Crystal  Symmetry  System  Method  Remark  Result  expt.
Y3PtZn2  P4/mmm  -  PET-OMat-S (machine-learned potential)  -  second-order elastic constant C44 37.64 GPa; Γ-point frequency of the computational cell's topmost phonon branch 175.8 cm⁻¹; ν (Hill average) 0.290; speed of sound (longitudinal, polycrystalline) 3.993 km s⁻¹; vt (polycrystal) 2.173 km s⁻¹; elastic Debye temperature θD 256.4 K  -
TaCo₂  Fd3̄m, no. 227  -  GGA-PBEsol  -  net spin moment 0.18 Bohr magnetons per atom  -
B1 SrO  -  -  r²SCAN  -  bulk modulus B0 94 GPa  bulk modulus = 88 GPa (ultrasonic pulse-echo)
Pd₂AlCu  Pmma, no. 51  SL with (m, n) = (4, 4)  HSE06  -  average volume per atom 13.8 A^3/atom  -
Co₂ZrSi₂  I4/mmm, no. 139  -  BEEF-vdW  -  mean density of states in a window of roughly ±0.4 eV centred on EF 0.595 states/eV per atom  -
Cu₂GeSTe₂  Imm2, no. 44  -  GGA-PBEsol  -  ΔEf -0.13 eV atom⁻¹  -
Ca₄Cu₃Ag₃Ga₂  R3̄m, no. 166  SL with (m, n) = (2, 2)  r²SCAN+SOC  doubtful: it includes the strain energy of another functional's geometry  ΔEf -0.25 eV atom⁻¹  -
CaCoAuSiGe  Imm2, no. 44  SL with (m, n) = (3, 3)  GGA-PBEsol  -  ΔEf -0.45 eV atom⁻¹  -
HgZn2SeTe2  C222  -  PET-OMat-S (machine-learned potential)  -  Γ-point frequency of the computational cell's topmost phonon branch 179.9 cm⁻¹  -
TaTeSe3  Ama2  -  HSE06  -  average volume per atom 24.2 A^3/atom  -
orthorhombic TiNiSi  Pnma  -  r²SCAN  -  mean density of states in a window of roughly ±0.4 eV centred on EF 0.474 states/eV per atom  -
ZrSeS  P2/m, no. 10  -  rev-vdW-DF2  -  calculated band-gap energy 0.30 eV  ZrSeS (P-3m1): band gap = 1.46 eV (single crystal, n-type, approximate)
Pd₄Ag₂ZnHg  P4/mmm, no. 123  SL with (m, n) = (1, 1)  r²SCAN  -  mean density of states in a window of roughly ±0.4 eV centred on EF 0.248 states/eV per atom  -
TiPdNiAl  F4̄3m, no. 216  -  MACE-MPA-0 (machine-learned potential)  -  G_VRH 27.61 GPa; polycrystalline Young's modulus (Hill) 77.86 GPa; second-order elastic constant C11 149.6 GPa; second-order elastic constant C12 141.4 GPa; second-order elastic constant C44 73.63 GPa; Γ-point frequency of the computational cell's topmost phonon branch 260.9 cm⁻¹  -
Sr₂LiAgIn₄Sn₂  Amm2, no. 38  SL with (m, n) = (1, 1)  r²SCAN  -  average volume per atom 26.9 A^3/atom  -
RbZnAs  P6₃/mmc, no. 194  -  GGA-PBEsol  -  G_VRH 23.53 GPa; polycrystalline Young's modulus (Hill) 57.37 GPa; second-order elastic constant C11 97.28 GPa; second-order elastic constant C12 28.90 GPa; second-order elastic constant C13 9.19 GPa; second-order elastic constant C33 45.48 GPa  -